Formula; Space group; Case; observed; Method; Remark; Result
In₂S₃; Cmc2₁, #36; sheet, 1-layer slab; -; HSEsol; -; conduction band minimum below the vacuum level 4.65 eV
Ta₆Ru₇; R-3m, #166; neutral point defect V_Ta (16-fold site), 52-atom supercell; -; HSE06; -; density of states within about 0.4 eV of the Fermi energy 0.872 states/eV per atom
YCuPb (10-10); P6₃mc, #186; 15.8 Å thin film; -; r2SCAN; -; density of states within about 0.2 eV of the Fermi energy 0.359 states/eV per atom
ordered Hf₀.₂₅Zr₁.₇₅S; C2/m, #12; two dopants in close proximity; -; HSE06; -; density of states within about 0.4 eV of the Fermi energy 0.345 states/eV per atom
Zr₄CoPt; I422, #97; -; -; r2SCAN; -; average volume per atom 19.3 Å³/atom
Fe₃InPb₂; Cmmm, #65; -; -; PBEsol; -; "density of states within about 0.4 eV of the Fermi energy 0.722 states/eV per atom; spin polarization P close to the Fermi level -32.59 %; modulus of rigidity (Hill average) 47.89 GPa; Young's modulus (Voigt–Reuss–Hill average) 122.1 GPa; maximum site-projected spin moment 2.152 Bohr magnetons; Poisson's ratio from the Hill-averaged bulk and shear moduli 0.275"
HfZrNb2N4; P3m1; -; -; PBEsol; without LO-TO splitting; highest optical phonon frequency at Γ 655 cm-1
NbSe₂Br₂; C2/m, #12; -; volume = 25.58 Å³/atom (293 K, diffraction); r2SCAN+D3(BJ)-ATM; -; average volume per atom 26.0 Å³/atom
ScHfCoZn; P4mm, #99; -; -; r2SCAN; -; "density of states within about 0.4 eV of the Fermi energy 0.547 states/eV per atom; spin polarization P close to the Fermi level 16.77 %"
Co4ZnGa3; P4/mmm; (110) surface, 10.0 Å film; -; HISS; doubtful: it includes the strain energy of another functional's geometry; surface energy per unit area 2.17 J/m²
δ-Al₃Ni₂ (11-20); P-3m1, #164; 4.0 Å thin film; -; PET-OMat-S (machine-learned potential); -; surface energy per unit area 1.60 J/m²
Mg2In3; R-3m; (10-11) surface, 11.5 Å film; -; LDA; -; density of states within about 0.2 eV of the Fermi energy 0.418 states/eV per atom
Cu2CdGeSTe3; Cm; I substituting for Te (site 1 of 2), 1 in 12; -; r2SCAN+SOC; doubtful: it includes the strain energy of another functional's geometry; energy of substitution 0.45 eV
AlNbO₄ (001); P2/c, #13; 12.2 Å thin film; -; r2SCAN; -; valence band maximum below the vacuum level 6.99 eV
TaNi₃; Pm-3n, #223; point defect Cu_Ni, substituted fraction x = 1/24; -; OFR2; -; density of states within about 0.4 eV of the Fermi energy 0.833 states/eV per atom
Te2Br; Pnma; I substituting for Br (site 2 of 2), 1 in 16; undoped Te2Br (phase not stated): band gap = 0.6 eV (single crystal, electrical conductivity vs temperature); HSE06+D3(BJ); -; "calculated max. energy gap near E_F 0.674 eV; calculated energy of the lowest unoccupied state relative to the highest occupied state 0.674 eV"
Mg2Rh5NiB2; P4/mbm; neutral Ni vacancy, 40-atom cell; -; r2SCAN; -; "density of states within about 0.4 eV of the Fermi energy 0.525 states/eV per atom; spin polarization P close to the Fermi level -18.67 %; maximum site-projected spin moment 1.033 Bohr magnetons"
Zr2PbC; P63/mmc; neutral C vacancy, 32-atom cell; -; BEEF-vdW; -; density of states within about 0.4 eV of the Fermi energy 0.516 states/eV per atom
AgTe3I; Pmna; S substituting for Te (3-fold site), 1 in 24; -; mBEEF; -; "calculated max. energy gap near E_F 1.316 eV; calculated energy of the lowest unoccupied state relative to the highest occupied state 1.316 eV"
ordered Sn₀.₅Si₀.₅; P2₁, #4; -; -; BEEF-vdW; -; calculated electronic band gap 0.33 eV
Co₃N; P6₃22, #182; point defect Se_N, substituted fraction x = 1/6; -; MACE-MPA-0 (machine-learned potential); -; energy of substitution 2.25 eV
Cs₂ThH₂S₄ (110); P-1, #2; 13.1 Å thin film; -; HSE12s; -; valence band maximum below the vacuum level 5.46 eV
Ag₃AsO₄; P-43n, #218; point defect Hg_Ag, Hg doping level: 16.7%; -; TPSS; -; density of states within about 0.4 eV of the Fermi energy 0.114 states/eV per atom
Ga₂S₂Te; I4₁md, #109; point defect Br_Te, substituted fraction x = 1/6; -; r2SCAN; -; "calculated max. energy gap near E_F 1.374 eV; calculated energy of the lowest unoccupied state relative to the highest occupied state 0.195 eV"
Ga2B2P3Sb; P1; Se substituting for P (site 2 of 6), 1 in 12; -; r2SCAN; -; "lattice parameter along the a axis 3.698 Å; b-axis length 8.270 Å; unit cell dimension c 9.607 Å; mean distance between the dopant and the closest atom 2.147 Å; volume change per atom 1.256 %"
double perovskite La₂ZnPtO₆ (010); -; 8.6 Å thin film; -; r2SCAN+D3(BJ); -; valence band maximum below the vacuum level 5.37 eV
cubic CdS; F-43m, #216; -; band gap = 2.42 eV (sphalerite, 298 K); HSE06; -; "calculated max. energy gap near E_F 2.095 eV; calculated energy of the lowest unoccupied state relative to the highest occupied state 2.095 eV"
Ga7P3As3Sb; R3m; In substituting for Ga (site 5 of 7), 1 in 21; -; r2SCAN+D3(BJ)-ATM+SOC; doubtful: it includes the strain energy of another functional's geometry; energy of substitution 0.18 eV
Y₂Fe₃Si; P6₃/mmc, #194; -; -; r2SCAN; doubtful; "C44 54.07 GPa; Poisson's ratio from the Hill-averaged bulk and shear moduli 0.259; longitudinal wave speed c_L in a polycrystal 5.223 km s⁻¹; polycrystalline transverse sound velocity 2.979 km s⁻¹; Debye temperature from elastic constants 384.4 K"
YAlCO (11-20); P6₃mc, #186; 8.6 Å thin film; -; PBEsol; -; valence band maximum below the vacuum level 3.51 eV
Pb5Se5S; C2/m; -; -; optB88-vdW; -; calculated electronic band gap 0.00 eV
Pb₂Sn₂S₃Se (110); P4mm, #99; 5.9 Å thin film; -; PBEsol; -; valence band maximum below the vacuum level 4.25 eV